crystal  symmetry  system  functional  remark  result  experimental value
orthorhombic Hf$_{3}$Nb$_{5}$N$_{8}$  Pmm2, no. 25  V$_{\mathrm{Nb}}$ (q = 0) (site 3 of 4), 32-atom supercell  r2SCAN meta-GGA  -  electronic density of states near the Fermi level (within about 0.4 eV) 0.275 states/eV per atom  -
rhombohedral YSc$_{3}$AlN$_{5}$  R3m, no. 160  V$_{\mathrm{N}}$ (q = 0) (site 5 of 5), 30-atom supercell  r2SCAN meta-GGA  -  average outward displacement of the defect's nearest neighbors 0.097 Å; largest displacement magnitude among host-lattice atoms 0.103 Å  -
tetragonal Cu$_{2}$TlSe$_{2}$  I4/mmm, no. 139  S$_{\mathrm{Se}}$, 25% S doping  r2SCAN meta-GGA  -  electronic density of states near the Fermi level (within about 0.4 eV) 0.509 states/eV per atom  -
orthorhombic Ni$_{2}$GeSi  Pmc2$_{1}$, no. 26  -  DFT-LDA  -  density of states at the Fermi energy 0.281 states/eV per atom  -
ilmenite-type magnesium metatitanate  -  (11$\bar{2}$0) surface plane, 7.6 Å slab  rigid-ion Morse (force field)  -  surface energy per unit area 1.75 J m-2  -
BiSbN2F2  C2/c  -  DFT-LDA  doubtful: it includes the strain energy of another functional's geometry  formation energy from the elements -0.96 eV atom⁻¹  -
rhombohedral Mg$_{4}$InSb  R$\bar{3}$m, no. 166  -  DFT (PBEsol)  -  a-axis length 4.770 Å; lattice constant c 23.62 Å  -
orthorhombic Hf$_{3}$Zr  Pmm2, no. 25  Nb$_{\mathrm{Zr}}$, 25% Nb doping  WC  -  electronic density of states near the Fermi level (within about 0.4 eV) 1.020 states/eV per atom  -
TaW  -  (100) film, about 11 Å thick  DFT (PBE)  -  electronic density of states near the Fermi level (within about 0.2 eV) 0.950 states/eV per atom  -
Al2PSb  R3m  (11-20) surface, 4.1 Å film  PET-MAD-S 1.6 (machine-learned potential)  -  surface energy per unit area 0.54 J m-2  -
InSb (indium(III) antimonide)  -  (100)-oriented film, ~12 Å thick  DFT (PBEsol)  -  calculated band gap 0.00 eV  -
trigonal Hf$_{2}$ZrC$_{3}$  P$\bar{3}$m1, no. 164  (10$\bar{1}$0) surface plane, 5.7 Å slab  DFT (PBEsol)  -  electronic density of states near the Fermi level (within about 0.2 eV) 0.667 states/eV per atom  -
In3Ga2P3Sb2  Cm  neutral In-on-Ga antisite (site 1 of 2), 30-atom cell, from the pure elements  PET-OMat-S (machine-learned potential)  -  E$_{form}$ -0.01 eV  -
rhombohedral Pd$_{4}$Al$_{3}$Ge  R3, no. 146  Ga$_{\mathrm{Ge}}$, 1 out of 4  DFT (PBEsol)  -  energy of substitution -0.79 eV  -
orthorhombic CaMgTi$_{4}$O$_{8}$  Amm2, no. 38  -  DFT (PBE)  -  volume per atom 10.5 Å³ per atom  -
FeCoPt2  Pmmm  (110) surface, 8.8 Å film  PET-OMat-S (machine-learned potential)  -  surface energy per unit area 1.73 J m-2  -
TlGaTeS  R3m  -  PBE+D3(BJ)  doubtful  mean magnitude of the group velocity on the Fermi surface 3.789 10⁵ m/s  -
NaCl-type lutetium mononitride  -  -  WC  -  volume per atom 13.1 Å³ per atom  volume = 13.53 Å³/atom (diffraction)
Fe3Ni  Fm-3m  -  SevenNet-l3i5 (machine-learned potential)  -  volume per atom 11.6 Å³ per atom  -
monoclinic WMoIn$_{2}$As$_{2}$  C2/m, no. 12  (100) surface plane, 9.3 Å slab  DFT (PBEsol)  -  electronic density of states near the Fermi level (within about 0.2 eV) 0.743 states/eV per atom  -
orthorhombic CdHgTe$_{2}$  Pmc2$_{1}$, no. 26  (110) surface plane, 4.0 Å slab  PBEsol+D3(BJ)  -  electron affinity 3.75 eV  -
hexagonal MoVS$_{4}$  P$\bar{6}$m2, no. 187  Te$_{\mathrm{S}}$ (next to 3 Mo), 1 out of 16  r²SCAN+D3(BJ)  doubtful: it includes the strain energy of another functional's geometry  energy of substitution 1.32 eV  -
monoclinic NbWS$_{4}$  Cm, no. 8  -  rev-vdW-DF2  -  formation energy from the elements -1.09 eV atom⁻¹  -
monoclinic SnGe$_{2}$Sb$_{2}$Te$_{6}$  Cm, no. 8  Cu$_{\mathrm{Ge}}$ (site 1 of 2), 1 out of 6  PET-MAD-S 1.6 (machine-learned potential)  doubtful: it includes the strain energy of another functional's geometry  energy of substitution 0.08 eV  -
tetragonal LaFeSi  P4/nmm, no. 129  -  r2SCAN meta-GGA  doubtful  electronic density of states near the Fermi level (within about 0.4 eV) 0.764 states/eV per atom  -
Janus PtSSe  P3m1, no. 156  2D slab, 3-layer  r2SCAN meta-GGA  doubtful  ionisation energy 5.83 eV  -
monoclinic Ag$_{3}$AuHg$_{4}$Te$_{4}$I$_{4}$  Pm, no. 6  -  PET-OMAD-S (machine-learned potential)  -  formation energy from the elements -0.19 eV atom⁻¹  -
Cs2PtC2  P-3m1  (11-20) surface, 5.6 Å film  DFT (PBEsol)  -  calculated lowest direct bandgap 1.173 eV  -
rock-salt lead(II) selenide  Fm$\bar{3}$m, no. 225  (110) surface plane, 4.4 Å slab  DFT (PBE)  -  ionisation energy 4.66 eV  -
rhombohedral MgZnSn$_{2}$O$_{6}$  R3, no. 146  Sn$_{\mathrm{Zn}}$ (q = 0), 40-atom supercell, referenced to the pure elements  SevenNet-0 (machine-learned potential)  -  E$_{form}$ 1.66 eV  -
rhombohedral Li$_{6}$SbBi  R$\bar{3}$m, no. 166  Bi$_{\mathrm{Sb}}$ (q = 0), biaxial ε$_{∥}$ = -0.5% in (0001) ({111} in cubic indices), 32 atoms/cell, μ$_{i}$ from the pure elements  PBE+D3  doubtful: it includes the strain energy of another functional's geometry  E$_{form}$ 0.41 eV  -
NiSi  -  (100) film, about 10 Å thick  DFT (PBE)  -  electronic density of states near the Fermi level (within about 0.2 eV) 0.412 states/eV per atom  -